At the DFT-r2SCAN level, CaSn(CO3)2 (P21212) shows a theoretical least direct gap of 4.86 eV.

According to r2SCAN+U, CdI2-type manganese dioxide has an energy of formation of -1.78 eV/atom. In experiments on MnO2 (phase not stated), the formation enthalpy is -520.1 kJ/mol (298 K).

According to DFT-r2SCAN, Zr2MnRu (Fm-3m) has a net moment of 0.56 μB/atom.

According to r2SCAN+U, GdCuO3 (R-3c) has an energy of formation of -2.20 eV/atom.

At the r2SCAN+rVV10 level, MgNi5As4 (Amm2) shows a net moment of 0.00 μB/atom.

According to DFT-r2SCAN, In2AlN2 (P1) has a net moment of 0.00 μB/atom.

According to r2SCAN+DMFT at 600 K with a fixed double counting, Fe4Al (I4/m) has a magnetic ions' share of the states at the poorer edge of the gap by DMFT, taken as 0 if there is no gap or a wide band sets it of 0.00 % and a mean lasting moment of the Fe atoms by DMFT of 1.37 μB.

At the DFT-r2SCAN level, Bi2O3 (bismuth oxide) (P31) (NM calculation) shows an energy of formation of -1.20 eV/atom. When Bi2O3 (P21/c) is measured, the formation enthalpy is -578.2 kJ/mol, or -1.199 eV/atom (298 K).

According to DFT-HSE06, YCuTe2 (R-3m) has a theoretical band gap of 1.10 eV. Experiment gives YCuTe2 (low-temperature trigonal, P-3m1) a band gap of 0.6 eV (ceramic).

According to DFT-r2SCAN, MnCo2Al2B (P63/mmc) has a largest atomic moment of 3.27 μB, a magnetisation of 0.78 T, a size of the spin polarisation at Fermi level of 27 % and a lead of parallel spins over the best other order of 8.8 meV per magnetic atom.

At the r2SCAN+DMFT at 600 K with a fixed double counting level, V4MnFe2 (I4/mmm) (double counting: fixed, bands: r2scan, kelvin: 600) shows a magnetic ions' share of the states at the poorer edge of the gap by DMFT, taken as 0 if there is no gap or a wide band sets it of 0.00 %.

According to r2SCAN+rVV10, GeTaS4 (P21/m) has a net moment of 0.00 μB/atom.